Calculated properties

Experiment gives ZrC (Fm-3m) a volume of 12.98 Å³/atom (298 K, diffraction). We ran GGA-PBEsol on B1 ZrC and found that its volume is 13 Å³ per atom.
When Cd3Ga2Ge3C2 [P-6m2] (at 3 GPa) is calculated with r²SCAN, the volume is 18 Å³ per atom.
We ran CHGNet 0.3.0 (machine-learned potential) on Ti3MoCN [Imm2] (-1.5% uniaxial strain along [010]) and found that its volume is 13 Å³ per atom.
When Ti2TaAl3 [Pmmm] is calculated with SevenNet-0 (machine-learned potential), the volume is 16 Å³ per atom.